Computed values

According to DFT (PBEsol), a neutral missing Ca atom (next to 8 Al and 4 As) in Ca2Al3As3 (#99) (32-atom supercell) has a mean outward relaxation of the nearest neighbours around the defect of -0.160 Å and a maximum displacement of a host atom from its unrelaxed position of 0.278 Å.

At the DFT (PBE) level, the (110) facet of B2 iron rhodium (film 10.6 angstroms in thickness) shows a mean NN distance of 2.567 Å, a distance between the top and bottom atomic planes of the slab of 8.601 Å and a smallest interatomic separation of 2.508 Å.

According to DFT (PBEsol), Sn substituting for Mo in Mo (Im-3m) (1 in 32) has a density of states within about 0.4 eV of the Fermi energy of 0.609 states/eV per atom.

According to rev-vdW-DF2, GeSb2SeTe3 (#160) has a cell length a of 4.223 Å, a lattice parameter c of 40.69 Å, a density of 6.166 g/cc, a mean NN distance of 2.955 Å and an avg. interlayer spacing of 13.56 Å.

At the MACE-MPA-0 (machine-learned potential) level, a neutral missing La atom (15-fold site) in La2GeSi (#38) (32-site supercell, all Δμ = 0 relative to the elemental phases) shows an energy of formation of 2.53 eV.

According to PBE+D3(BJ), a 2D sheet of BiSbSe3 (#160) (2 layers thick) (remark: doubtful) has a valence band maximum below the vacuum level of 5.33 eV.

According to DFT (PBE), rock-salt scandium antimonide has a cell length a of 5.878 Å, a density of 5.451 g/cc, a mean NN distance of 2.939 Å and a smallest interatomic separation of 2.939 Å. In the lab, it shows a = 5.834 Å (295 K, powder X-ray diffraction).

At the PET-MAD-S 1.6+D3(BJ) (machine-learned potential) level, HfSSe (#156) shows an atomic volume of 23.6 Å³/atom.

According to DFT (PBE), a substitutional Al impurity at the Si site in SnSiC2 (#160) (1 of 7 replaced) has a cell length a of 3.351 Å, a lattice parameter c of 16.61 Å, an average of the 4 shortest interatomic distances from the doping site of 2.085 Å and a volumetric strain based on volume per atom of 0.801 %.

At the optB88-vdW level, the (11-20) surface of Ga5PAs4 (R3m) (7.9 Å film) shows a valence band maximum below the vacuum level of 5.16 eV.

At the DFT-LDA level, PtPd2 (#139) (remark: doubtful) shows a density of states within about 0.4 eV of the Fermi energy of 1.597 states/eV per atom.

According to PBE+D3(BJ), Si3As4 (P-43m) has a formation energy from the elements of -0.01 eV/atom.

At the DFT (PBE) level, the (11-20) facet of SnSi3 (#160) (H-terminated 6.0 Å slab) shows a theoretical band gap of 1.46 eV.

According to AM05, the (101) facet of SrCo2As2 (#139) (film 3.8 angstroms in thickness) has a net magnetic moment μ of 0.36 μB per atom.

At the PBE+D3 level, GeSiO4 (#31) (remark: doubtful: it includes the strain energy of another functional's geometry) shows a formation energy from the elements of -2.16 eV/atom.

At the r2SCAN+D3(BJ) level, Ag2CdHgAs2S6 (#1) (remark: doubtful: it includes the strain energy of another functional's geometry) shows a mixing energy relative to AgHgAsS3 and AgCdAsS3 in the Cc structure of 0.457 meV/atom.

According to PET-OMat-S (machine-learned potential), Ni substituting for Co in TaNbCo4 (F-43m) (1 in 16) has a substitution energy of -0.05 eV.

At the DFT-LDA level, a 2D sheet of α-germanium selenide (1-layer slab) shows a valence band maximum below the vacuum level of 4.37 eV. In the lab, GeSe (orthorhombic layered, Pnma) shows an ionisation energy of 5.48 eV (XPS).

At the RPBE level, the (110) facet of HZO (#88) (film 3.6 angstroms in thickness) shows a theoretical direct gap Eg,dir of 3.801 eV.

At the PET-OMat-S (machine-learned potential) level, In4GaP5 (#160) shows a lowest optical-branch frequency at the BZ center (negative for an imaginary mode) of 39.88 cm-1.

At the DFT (PBE) level, Li2AlGaO4 (#20) shows a formation energy from the elements of -2.39 eV/atom.

At the DFT (PBEsol) level, the (010) facet of MgAl4 (#2) (film 14.1 angstroms in thickness) shows a mean NN distance of 2.779 Å, a distance between the top and bottom atomic planes of the slab of 12.88 Å and a smallest interatomic separation of 2.687 Å.

According to vdW-DF-cx, a 2D sheet of HfSn2S5Se (#8) (2 layers thick) (remark: doubtful) has a valence band maximum below the vacuum level of 6.45 eV.

According to MACE-MPA-0 (machine-learned potential), a neutral missing Al atom (4-fold site) in Al4GeO8 (#12) (26-site supercell, all Δμ = 0 relative to the elemental phases) has an energy of formation of 11.84 eV.